* Rh2O3(II)-type gallium oxide, (100)-oriented surface, 14.7 Å thick film: DFT-PBEsol (remark: doubtful: the cell isn't fully relaxed) E_vac − E_CBM 4.37 eV; vs experiment: Ga2O3 (C2/m): electron affinity 4 eV (single crystal, (100) face, photoemission spectroscopy)
* zinc metagermanate (Pnma), (100)-oriented surface, 7.6 Å thick film: r2SCAN+SOC E_vac − E_CBM 4.76 eV
* CoAsO4 (Imma), (110) surface, 4.0 Å film: DFT-HSE06 E_vac − E_CBM 5.15 eV
* K6AsBi (P-6m2), (11-20) surface, 14.9 Å film: WC E_vac − E_CBM 1.86 eV
* AlGaIn2Se6 (C2/c), (010)-oriented surface, 8.2 Å thick film: DFT-HSE06 E_vac − E_CBM 4.88 eV
* SnSe (I4/m), (100) surface, 11.4 Å film: mBEEF E_vac − E_CBM 3.81 eV; vs experiment: SnSe (orthorhombic (GeS-type, Pnma)): electron affinity 4.03 eV ((100) face, photoemission plus optical absorption)
* Hg4CdSeTe4 (Imm2), (010)-oriented surface, 9.1 Å thick film: HISS E_vac − E_CBM 4.17 eV
* Th2S2SeH2, nanosheet: DFT-PBEsol E_vac − E_CBM 4.57 eV
* InCdPS (R3m), (11-20)-oriented surface, 6.2 Å thick film: DFT-r2SCAN E_vac − E_CBM 4.03 eV
* zinc telluride (P6422), (11-20)-oriented surface, 9.2 Å thick film: DFT-PBEsol E_vac − E_CBM 4.17 eV; vs experiment: ZnTe (F-43m): electron affinity 3.53 eV
* MgBa3Ge2 (Ibam), (010)-oriented surface, 23.0 Å thick film: DFT (LDA) E_vac − E_CBM 2.21 eV
* ZrI2, Br substituting for I (site 1 of 2) in a sheet, 1 in 24: DFT-r2SCAN E_vac − E_CBM 3.79 eV
* MnNiS4, P substituting for S (next to 1 Mn and 2 Ni) in a sheet, 1 in 24: HISS (remark: doubtful) E_vac − E_CBM 5.48 eV
* MoYN3 (C2/c), (001)-oriented surface, 8.6 Å thick film: DFT-HSE06 E_vac − E_CBM 3.94 eV
* AgRbC2 (P4/mmm), (110)-oriented surface, 9.5 Å thick film: DFT-HSE06 E_vac − E_CBM 2.00 eV
* La3NPSb (P21/m), (110) surface, 11.5 Å film: AM05 E_vac − E_CBM 2.48 eV
* TlCaI3, Pb_Tl in a sheet, site fraction 1/6: DFT (LDA) E_vac − E_CBM 3.27 eV
* NiPdF6 (R-3), (11-20)-oriented surface, 12.3 Å thick film: DFT-HSE06 E_vac − E_CBM 7.24 eV
* CsMoO3 (P21/m), (110) surface, 8.0 Å film: DFT (LDA) E_vac − E_CBM 3.02 eV
* TiCdInCl6 (P312), (11-20)-oriented surface, 9.9 Å thick film: DFT-PBEsol E_vac − E_CBM 4.51 eV
* Li2FrAs (Pmmn), (010)-oriented surface, 14.1 Å thick film: DFT-HSE06 E_vac − E_CBM 1.85 eV
* Sn3ZrSe8 (P2/m), nanosheet, 1 monolayer: HSE06+D3 E_vac − E_CBM 5.65 eV
* MgS2 (Pa-3), (001)-oriented surface, 12.1 Å thick film: TM E_vac − E_CBM 2.95 eV
* barium thioaluminate (I422), (100)-oriented surface, 15.3 Å thick film: DFT-PBEsol E_vac − E_CBM 2.69 eV
* As2Se3 (C2/m), sheet, 2 layers: r2SCAN+D3(BJ) E_vac − E_CBM 4.40 eV
* YSI (Pmmn), nanosheet, 1 monolayer: rVV10 E_vac − E_CBM 3.97 eV
* Ga2SSe2 (Cm), (010)-oriented surface, 11.3 Å thick film: DFT-HSE06 E_vac − E_CBM 3.83 eV
* InB2P2As (P3m1), (11-20)-oriented surface, 5.2 Å thick film: r2SCAN+SOC E_vac − E_CBM 4.44 eV
* Cd2BeSeTe2 (Imm2), (010)-oriented surface, 4.3 Å thick film: DFT-r2SCAN E_vac − E_CBM 3.03 eV
* At2Br (C2), nanosheet, N = 3 layers: TASK E_vac − E_CBM 4.88 eV
* scheelite-type strontium tungstate, (101)-oriented surface, 4.9 Å thick film: r2SCAN+SOC E_vac − E_CBM 1.58 eV
* UNa4O5 (I4/m), (001)-oriented surface, 4.6 Å thick film: r2SCAN+D3(BJ) E_vac − E_CBM 1.88 eV